Computed values

Formula & Symmetry & System & Functional & Remark & Result & experiment \\
\hline
cubic Mn4N & Pm-3m & +1.2% biaxial strain in the (111) plane & PET-OMat-S (machine-learned potential) & - & average volume per atom 10.7 Å^3/atom & unstrained Mn4N (Pm-3m): volume 11.57 Å³/atom (diffraction) \\
Mo2ReS5Se & - & sheet, -0.8% biaxial strain in its plane & DFT-LDA & - & calculated band gap 0.00 eV & - \\
YInN2 & R-3m & at 1.5 GPa & DFT (PBEsol) & - & static relative permittivity 35.0 & - \\
Pb2HfTiO6 & P4mm & - & revPBE & - & calculated band gap 2.54 eV & - \\
CaF2-type NiSi2 & - & -1% biaxial strain in the (111) plane & WC & - & density of electronic states g(E) within roughly 0.2 eV on either side of the Fermi level 0.303 states/eV per atom; mean Fermi speed 6.568 10⁵ m/s & - \\
monoclinic Ga6N5P & Cm & +3% biaxial strain in the (001) plane, other dimensions held & DFT (PBE) & - & strain energy 23.04 meV per atom; direction-averaged in-plane stress σip (positive for tension) 8.887 GPa & - \\
hexagonal ZrSSe & P6_3mc & - & r²SCAN+D3(BJ) & - & crystallographic density Dx 4.588 g/cm^3; average nearest-neighbor distance ⟨dNN⟩ 2.604 Å; unit-cell edge length a 3.728 Å; lattice parameter c 12.16 Å; ⟨d⟩ from the Zr site to its 6 NNs 2.626 Å & - \\
zinc-blende GaN & F-43m & - & DFT (PBEsol) & - & mean electronic dielectric constant ε∞ 5.943; direction-averaged n(0) 2.438; optical birefringence (extraordinary minus ordinary) 0.000 & electronic permittivity 5.35 (zinc blende, single crystal, 300 K), refractive index 2.312 (cubic, extrapolated to infinite wavelength) \\
trigonal InGa2P2As & P3m1 & at 6 GPa & HSE06 hybrid DFT & - & calculated direct band gap 1.437 eV & - \\
monoclinic ordered Ge0.5Si0.5O2 & C2 & +0.75% uniaxial strain along [100] & PET-MAD-S 1.6 (machine-learned potential) & - & strain energy 0.175 meV per atom; σ (uniaxial, tension positive) 0.505 GPa & - \\
monoclinic Mg6SnZnSe8 & C2/m & -1% biaxial strain in the (001) plane & DFT (PBE) & doubtful: the gap is so narrow that the bands may be inverted & harmonic average of the effective mass of holes over crystal directions 0.589 m_0 & - \\
Pb2ZnF6 & I4/mmm & - & DFT (PBE) & - & calculated direct band gap 4.022 eV & - \\